DFT results

As measured, C10H10F6IN2P (C2/m) has a volume of 12.15 Å³/atom (100 K, diffraction).
Q: What does HSE06+D3(BJ) give for C10H10F6IN2P (space group C2/m)?
A: The atomic volume is 12.0 Å³/atom.

Q: What does r²SCAN give for KNi2S2 (space group I4/mmm)?
A: The electronic density of states near the Fermi level (within about 0.2 eV) is 1.127 states/eV per atom.

Q: What does GGA-PBEsol give for In5PAs3Sb (space group Imm2)?
A: The enthalpy of formation is -0.15 eV/atom.

Q: What does r²SCAN give for In6GaBi (space group P4/mmm)?
A: The enthalpy of formation is 0.06 eV/atom.

Q: What does optPBE-vdW give for OsAs6O12 (space group R-3)?
A: The electronic density of states near the Fermi level (within about 0.4 eV) is 0.217 states/eV per atom, the DOS spin polarization near E_F is 52.89 % and the highest spin magnetic moment among all atomic sites is 1.273 μB.

Q: What does GGA-PBEsol give for CaC2 (space group P-1)?
A: The directional harmonic mean hole mass ⟨1/m_h*⟩⁻¹ is 2.179 m_0.

Q: What does HISS give for PrRhSi (space group P4/nmm)?
A: The magnetic moment per atom is 0.77 μB/atom.

Q: What does HSE give for Ho2CN2O2 (space group P-3m1)?
A: The effective mass of electrons is 0.67 m_0.

Task: estimate the GGA-PBEsol result for ordered Hf1.5Ti0.5N (space group Amm2) (+1% biaxial (001) strain at constant perpendicular cell length).
Answer: electronic density of states near the Fermi level (within about 0.2 eV) 0.450 states/eV per atom, E_strained − E_unstrained 4.542 meV per atom and average in-plane normal stress (+ tensile, − compressive) 5.109 GPa

Task: estimate the GGA-PBEsol result for Be3HgSe4 (space group P-43m).
Answer: enthalpy of formation -0.57 eV/atom

Task: estimate the HSE result for LuCuO3 (space group Pbcm) (under +1.5% shear between [010] and [001]).
Answer: calculated lowest direct bandgap 2.614 eV and median photon energy of the optical transitions 4.868 eV

Task: estimate the r2SCAN+D4 result for Li12As2BiP (space group Imm2) (uniaxial strain ε = -3.6% along [010]).
Answer: calculated lowest direct bandgap 1.718 eV